First-principles data

Task: estimate the N12-SX result for CuIn3As2Se2 (P-4m2, tetragonal).
Answer: calculated VBM–CBM gap 0.44 eV

Task: estimate the DFT-PBEsol result for KSr2InBr6 (R3).
Answer: atomic volume 37.5 Å³/atom

Q: What does DFT-PBEsol give for GeTa3C3Sn (Amm2, orthorhombic)?
A: The lattice constant a is 3.400 Å, the unit-cell parameter b is 7.405 Å, the cell length c is 10.53 Å, the crystal density is 9.650 g/cm³ and the mean nearest-neighbour distance is 2.153 Å.

Task: estimate the MACE-MPA-0+D3(BJ) (machine-learned potential) result for scheelite-type yttrium orthovanadate (I4_1/a, tetragonal) (-3% biaxial strain in (100), no Poisson relaxation).
Answer: strain energy E_s 23.08 meV atom⁻¹ and average in-plane normal stress (+ tensile, − compressive) -10.80 GPa

Q: What does DFT-PBEsol give for NiPdCu8In2 (Immm, orthorhombic) (remark: doubtful: the cell and its end members may not have kept one structure)?
A: The energy relative to the composition-weighted average of PdCu4In and NiCu4In in their P6/mmm forms is 1.508 meV atom⁻¹.

Task: estimate the DFT-r2SCAN result for Ba3Sr3P3ICl2 (Cm, monoclinic) (biaxially strained by -2.4% in the (001) plane).
Answer: strain energy E_s 7.908 meV atom⁻¹ and average in-plane normal stress (+ tensile, − compressive) -1.555 GPa

Experimentally, RbAuS (Cmcm) has a volume of 29.63 Å³/atom (diffraction).
Q: What does MACE-MPA-0 (machine-learned potential) give for RbAuS (Cmcm, orthorhombic) (remark: doubtful: it relaxed to a cell whose proportions differ from the given one's by over 8%)?
A: The atomic volume is 32.5 Å³/atom.

Measurements on unstrained BN (cubic) find an electronic permittivity of 4.5 (polycrystal, 298 K, hot-pressed compact of crystallites, infrared reflectivity oscillator analysis). Measurements on unstrained BN (cubic, F-43m) find a refractive index of 2.097 (at 712.5 nm, 300 K).
Task: estimate the DFT-r2SCAN result for wurtzite boron nitride (strained +1.12% in shear between [1-100] and [11-20]).
Answer: lowest Γ-point phonon frequency excluding acoustic modes (imaginary reported as negative) 486.8 1/cm, average high-frequency dielectric constant 4.463 and n_∞ (orientational average) 2.112

Task: estimate the DFT-r2SCAN result for Sc3In2AlN6 (P-3m1).
Answer: lattice constant a 3.187 Å, cell length c 15.39 Å, crystal density 5.832 g/cm³ and mean nearest-neighbour distance 2.223 Å

Task: estimate the DFT-PBEsol result for RuPtO4 (Cmmm, orthorhombic) (biaxially strained by -2.4% in the (001) plane).
Answer: atomic volume 10.3 Å³/atom

Q: What does DFT-r2SCAN give for GaGeP (P3m1) (+3% shear strain between [0001] and [11-20])?
A: The calculated VBM–CBM gap is 0.98 eV.

Task: estimate the DFT (LDA) result for AgInAu (Ima2, orthorhombic).
Answer: density of electronic states g(E) within roughly 0.2 eV on either side of the Fermi level 0.263 states/eV per atom

Task: estimate the DFT (LDA) result for Ta2Pb (I4/mmm, tetragonal) (biaxially strained by -3.6% in the (110) plane).
Answer: density of electronic states g(E) within roughly 0.2 eV on either side of the Fermi level 0.395 states/eV per atom, average electron speed at the Fermi level 5.190 10⁵ m/s, strain energy E_s 59.11 meV atom⁻¹ and average in-plane normal stress (+ tensile, − compressive) -15.03 GPa

Task: estimate the DFT-PBEsol result for ZnO (P63mc) (+1% biaxial strain in the (11-20) plane, other dimensions held).
Answer: lowest Γ-point phonon frequency excluding acoustic modes (imaginary reported as negative) 30.65 1/cm

Q: What does PET-OMAD-S (machine-learned potential) give for Zn3BiI3 (Pm, monoclinic)?
A: The bulk modulus B is 17 GPa.

Task: estimate the DFT-HSE06 result for V3C2N (Immm, orthorhombic) (+1.5% biaxial strain in (001), no Poisson relaxation).
Answer: lowest Γ-point phonon frequency excluding acoustic modes (imaginary reported as negative) -184.9 1/cm

Task: estimate the PET-MAD-S 1.6 (machine-learned potential) result for Ti3Ru (Immm, orthorhombic) (biaxially strained by +2% in the (001) plane).
Answer: atomic volume 16.3 Å³/atom

Q: What does DFT-HSE06 give for SrCa2F6 (P-31m, trigonal) (+1.6% biaxial strain in (0001), no Poisson relaxation)?
A: The lowest Γ-point phonon frequency excluding acoustic modes (imaginary reported as negative) is 94.15 1/cm.

Q: What does MACE-MPA-0 (machine-learned potential) give for Ta2HfSi3C6 (P3m1, trigonal)?
A: The atomic volume is 12.7 Å³/atom.

Task: estimate the PET-MAD-S 1.6 (machine-learned potential) result for LiBaBi (P6_3/mmc, hexagonal).
Answer: isotropic shear modulus μ (Hill approximation) 20.55 GPa, polycrystalline Young's modulus (Hill) 48.45 GPa, elastic stiffness constant C11 56.20 GPa, elastic stiffness constant C12 8.13 GPa, elastic stiffness constant C13 15.25 GPa and elastic stiffness constant C33 38.20 GPa

Task: estimate the PBE0 result for In2Ga5As7 (R3m).
Answer: calculated direct band gap 1.271 eV

Task: estimate the DFT-PBEsol result for ordered LiNbSe1.5S0.5 (P3m1, trigonal).
Answer: enthalpy of formation -1.20 eV per atom

Task: estimate the DFT-HSE06 result for Cd2Be2SSe3 (Amm2).
Answer: lowest Γ-point phonon frequency excluding acoustic modes (imaginary reported as negative) 46.61 1/cm

Task: estimate the DFT-HSE06 result for Al4GaN3O3 (Pmm2, orthorhombic).
Answer: average electron effective mass 0.36 m0